First-principles data

## (010)-oriented monoclinic ordered Mg<sub>0.75</sub>Zn<sub>0.25</sub>O surface [No. 12], 7.5 Å film
DFT-PBEsol results
surface energy γ: 2.1 J m-2

## trigonal ordered Ge<sub>0.5</sub>Si<sub>0.5</sub>O<sub>2</sub> [No. 150]
DFT-PBE results
heat of formation: -2.2 eV atom⁻¹

## (110)-oriented InAgTe<sub>2</sub> chalcopyrite surface, 9.0 Å film
DFT (LDA) results
ionization potential: 5.3 eV

## Cs2SnCl6 [I4/mmm]
HSEsol results
computed E<sub>gap</sub>: 4.0 eV
measured: Cs2SnCl6 (cubic vacancy-ordered double perovskite, Fm-3m): optical gap = 3.97 eV (powder, UV-visible reflectance/absorption)

## rhombohedral SnPbSc<sub>2</sub>O<sub>6</sub> [No. 146], manganese dopant on a scandium site (site 1 of 2), 1 in 6
DFT-PBE results
total magnetic moment per cell: 4 μB
largest local spin magnetic moment μ<sub>spin</sub>: 3.507 μB

## (010)-oriented orthorhombic ordered Hf<sub>0.5</sub>Zr<sub>0.5</sub>Si surface [No. 26], 15.7 Å film
DFT (LDA) results
remark: doubtful: it includes the strain energy of another functional's geometry
surface energy γ: 2.7 J m-2

## Pt2Cu3 [R-3m]
EAM (force field) results
mean atomic volume: 13 Å³ per atom

## (001)-oriented tetragonal Al<sub>2</sub>Ti surface [No. 141], 18.1 Å film
DFT-PBE results
remark: doubtful: it includes the strain energy of another functional's geometry
surface energy γ: 1.6 J m-2

## triclinic PtI<sub>2</sub> [No. 2], gold dopant on a platinum site, 1 in 12
DFT-PBEsol results
remark: doubtful
total magnetic moment per cell: 0.316 μB
largest local spin magnetic moment μ<sub>spin</sub>: 0.057 μB

## (010)-oriented orthorhombic InAgS<sub>2</sub> surface, 8.2 Å film
PW91 results
ionization potential: 5.9 eV

## monoclinic WReS<sub>4</sub> [No. 6]
PBE+D3(BJ) results
mean atomic volume: 17 Å³ per atom

## (11-20)-oriented trigonal B<sub>4</sub>N<sub>2</sub>PAs surface [No. 156], 7.4 Å film
DFT-PBE results
remark: doubtful: the cells may differ in a second way, such as a distortion that only some of them made, so their differences needn't come from the stated change
surface energy γ: -0.6 J m-2

## In2Ga2As2SbP [Pm]
DFT-PBEsol results
ρ: 5.355 g/cm^3
⟨d<sub>NN</sub>⟩: 2.484 Å
a: 5.910 Å
unit cell dimension b: 4.181 Å
lattice parameter c: 8.429 Å
angle between the a and c axes of the conventional cell: 90.19 °

## orthorhombic Al<sub>3</sub>Ni<sub>3</sub>Zr<sub>2</sub>Hf [No. 38]
DFT-PBEsol results
DOS within ~0.2 eV of E<sub>F</sub>: 0.454 states/eV per atom

## (001)-oriented triclinic La<sub>3</sub>SiI<sub>5</sub> surface [No. 2], 9.1 Å film
DFT-r2SCAN results
surface energy γ: 0.1 J m-2

## tetragonal ReSTe [No. 119], neutral antisite sulfur on the tellurium sublattice, 24-atom cell, from the pure elements
SevenNet-l3i5 (machine-learned potential) results
E<sub>f</sub>: -0.2 eV